Within r2SCAN+rVV10, the bismuth cadmium bromide BiCd3Br3 (Pm) is found to have a volume of 34 Å³/atom. Within HSE06 hybrid DFT, the lithium manganese arsenide LiMnAs (P4/nmm) is found to have a calculated minimum direct band gap of 1.94 eV. the cerium thulium oxide CeTm2O4 (C2/m) was studied in r2SCAN+U (remark: 4f moments left out), where its magnetic moment per atom equals 0.0 μ_B/atom. Within r2SCAN+rVV10, TiP3N6 (P21/c) is found to have a volume of 10 Å³/atom. Within r2SCAN meta-GGA, the copper scandium oxide CuScO3 (R3c) is found to have a calculated band gap E_g of 0.9 eV. Within r2SCAN meta-GGA, the silver oxide Ag3O (R-3) is found to have a volume of 15 Å³/atom. When Ag3O (P-31m) is measured, the volume is 15.16 Å³/atom (diffraction). the strontium titanium oxide SrTi3O4 (Cmcm) was studied in r2SCAN+U, where its magnetic moment per atom equals 0.0 μ_B/atom. Within r2SCAN+U, Ni10Ge3O16 (R-3m) is found to have a formation energy per atom of -1.5 eV per atom. the cobalt bromide CoBr2 (Pnnm) was studied in r2SCAN+rVV10, where its bulk modulus K equals 46 GPa. As measured, CoBr2 (P-3m1) has a bulk modulus of 24.9 GPa. Within r2SCAN+rVV10, the lead zirconium oxide Pb3ZrO5 (P-1) is found to have a mass density of 8.22 g/cc, an energy relative to the most stable decomposition products of 79 meV/atom and an E_coh per atom of 5.32 eV per atom. MnWSiS6 (P-1) was studied in r2SCAN+rVV10 (remark: the magnetic order is undecided), where its maximum atomic magnetic moment μ_max equals 2.81 Bohr magnetons and its magnetization equals 0.00 T. GeIrF8 (P2/c) was studied in r2SCAN+rVV10 (remark: the magnetic order is undecided), where its maximum atomic magnetic moment μ_max equals 0.44 Bohr magnetons, its magnetization equals 0.00 T and its energy gain of the FM state over the most stable alternative spin configuration equals -1 meV per magnetic atom.